gamma-P3N5 (external pressure of 8 GPa) was studied in PBEsol, where its softest optical mode frequency at q = 0 (negative if unstable) equals 268.6 cm^-1, its directionally averaged lattice thermal conductivity κ_L at 300 K equals 103.0 W m-1 K-1 and its mean phonon thermal conductivity κ_ph at 300 K, excluding phonon-isotope scattering equals 103.3 W m-1 K-1.
Within r2SCAN, AlRh2Mo (space group No. 139) (remark: doubtful) is found to have an E_f of -0.5 eV/atom.
Within SevenNet-l3i5 (machine-learned potential), SnHfZn2Mg2O8 (space group No. 12) (remark: without LO-TO splitting) is found to have a highest Γ-point phonon frequency of 654 cm^-1.
Al2CdO4 (space group No. 111) was studied in r2SCAN (remark: doubtful: two programs disagree under PBEsol; without LO-TO splitting), where its highest Γ-point phonon frequency equals 734 cm^-1.
Within HSE06, Ni3PtAl4 (space group Pmmm) (on the lattice of Ru3PtAl4) is found to have a softest optical mode frequency at q = 0 (negative if unstable) of 32.58 cm^-1.
OsHfP (space group No. 189) (in the TiOsP lattice) was studied in TM, where its D(E) averaged from about 0.2 eV below to about 0.2 eV above E_F equals 0.545 states/eV per atom.
Within PBEsol, In2HfY (space group No. 123) is found to have an E_f of -0.3 eV/atom.
Within PBEsol, α-Ta2C (space group P-3m1) (+1.2% shear strain between [11-20] and [1-100]) is found to have a D(E) averaged from about 0.2 eV below to about 0.2 eV above E_F of 0.242 states/eV per atom, a strain energy of 1.040 meV per atom and a shear stress of 1.982 GPa.
ZnAuSc2Si2 (space group No. 187) was studied in SevenNet-0 (machine-learned potential), where its VRH shear modulus G equals 22.39 GPa, its E_Hill equals 61.96 GPa, its elastic stiffness coefficient c11 equals 160.0 GPa, its elastic stiffness coefficient c12 equals 115.8 GPa, its elastic stiffness coefficient c13 equals 72.51 GPa and its elastic stiffness coefficient c33 equals 76.02 GPa.
AuYSi (space group No. 186) was studied in AM05, where its D(E) averaged from about 0.2 eV below to about 0.2 eV above E_F equals 0.431 states/eV per atom.
Within SevenNet-l3i5+D3(BJ) (machine-learned potential), Mg2STe (space group No. 160) is found to have an atomic volume of 27 A^3/atom.
Within PBEsol, Hg2Zn3PbS5Se (space group No. 8) (remark: doubtful) is found to have a hole conductivity effective mass (directional harmonic mean) of 0.627 mₑ.
Within r2SCAN+D3(BJ)-ATM, cubic ReO3 (space group Pm-3m) (+0.5% uniaxial strain along [111]) is found to have an atomic volume of 13 A^3/atom. In experiments on unstrained ReO3 (Pm-3m), the volume is 13.02 Å³/atom (diffraction).
ZrN (space group P-62m) (on the lattice of ZrO) was studied in LDA, where its D(E) averaged from about 0.2 eV below to about 0.2 eV above E_F equals 0.598 states/eV per atom.
GeO2 (space group No. 33) was studied in SCAN, where its theoretical band-gap energy equals 4.3 eV. In experiments on GeO2 (rutile, P42/mnm), the band gap is 4.68 eV.
La2CdSiO6 (space group No. 148) was studied in SevenNet-l3i5 (machine-learned potential), where its E_f equals -2.7 eV/atom.
Ag2Au3 (space group No. 12) ((001) plane strained biaxially by -2.4%) was studied in r2SCAN+rVV10, where its atomic volume equals 17 A^3/atom.
AgTaZr (space group No. 129) was studied in HISS, where its D(E) averaged from about 0.2 eV below to about 0.2 eV above E_F equals 0.718 states/eV per atom.
Pt4SeS3 (space group No. 121) was studied in SG4, where its E_f equals -0.3 eV/atom.
Within LDA (VWN), Nb4N5 (space group No. 87) is found to have a D(E) averaged from about 0.2 eV below to about 0.2 eV above E_F of 0.218 states/eV per atom.
Pd2PtHf (space group No. 139) was studied in SOGGA, where its theoretical band-gap energy equals 0.0 eV.
Within r2SCAN, Cu2Ni3La (space group No. 191) is found to have a lattice parameter along the a axis of 5.049 Å, a c of 3.926 Å, a density of 8.467 g/cm³, an average distance from each atom to its closest neighbor of 2.524 Å, a distance from copper to the closest atom in its first coordination shell of 2.445 Å and a first-shell Cu bond distance (max.) of 2.445 Å.
SrP (space group No. 71) was studied in vdW-DF3-opt2, where its softest optical mode frequency at q = 0 (negative if unstable) equals 116.3 cm^-1.
Within SG4, Ta4CoSi (space group I422) (+0.8% uniaxial strain along [110]) is found to have an atomic volume of 16 A^3/atom.